Calculated properties

* 2H-aluminum nitride, uniaxial [0001] strain of -1%: r²SCAN volume 10.3 Å³/atom; vs measured: unstrained AlN (P63mc): volume 10.43 Å³/atom (diffraction)
* L12 ZrAl3 in Pm-3m: LDA volume 16.5 Å³/atom; vs measured: ZrAl3 (I4/mmm): volume 17.28 Å³/atom (diffraction)
* Sr$_2$PtPd$_3$ in No. 166, +1.6% biaxial strain parallel to (10$\bar{1}$0): vdW-DF3-opt2 volume 20.3 Å³/atom
* CdTiSeO$_6$ in No. 149: LAK volume 11.9 Å³/atom